Computed values

Ir2B3 [P63/mmc] | r²SCAN | bulk modulus K: 301 GPa
B1 NaF | r²SCAN | volumetric mass density: 2.88 g cm⁻³ | E_coh: 3.93 eV atom⁻¹ [experiment: density = 2.79 g/cm³ (293 K), cohesive energy = 3.97 eV per atom (with the zero-point energy taken out)]
CuMn2O6 [P-31m] | r2SCAN+U+rVV10 | magnetization M: 0.33 μB per atom
Mn3Sn [Fm-3m] | r²SCAN | E_f: -0.02 eV atom⁻¹
HfNb6Mo2(11-2) slab [C2/m] | r²SCAN | specific surface energy: 2.49 J/m^2
ScTiO [P4/nmm] | r²SCAN | bulk modulus K: 149 GPa
LiLa4NiO8 [Cmmm] | HSE | average volume per atom: 12.8 Å^3/atom
Ti2NbAl5 [P4/mbm] | r²SCAN | bulk modulus K: 127 GPa
K2GeAs2 [Ibam] | G₀W₀@HSE06 with spin-orbit coupling | E_inv (G0W0, negative for inverted bands): 2.29 eV | G0W0 class margin: 2.29 eV
ScNi4Si(111) slab [Cmmm], spin-restricted | r²SCAN | specific surface energy: 2.28 J/m^2
SrCaMgAs2 [Cmc2_1] | HSE | calculated min. direct gap: 1.84 eV
ThCN [C2/m] | r²SCAN | average volume per atom: 17.0 Å^3/atom
Li4Ni3Ti3Nb2O16 [Cm] | r2SCAN+U | calculated min. direct gap: 2.57 eV
Ba3Ir2O7 [I4/mmm] | r²SCAN | volumetric mass density: 8.72 g cm⁻³ | decomposition energy ΔE_d (compound minus competing phases): 55 meV/atom | E_coh: 5.32 eV atom⁻¹ | total density of states (TDOS) at E_F: 0.42 per eV per atom
Li2WO4-IV [C2/c] | r²SCAN | volumetric mass density: 6.04 g cm⁻³ | decomposition energy ΔE_d (compound minus competing phases): -26 meV/atom | E_coh: 5.61 eV atom⁻¹
Ti2ReB2 [P4/mbm] | r²SCAN | E_f: -0.90 eV atom⁻¹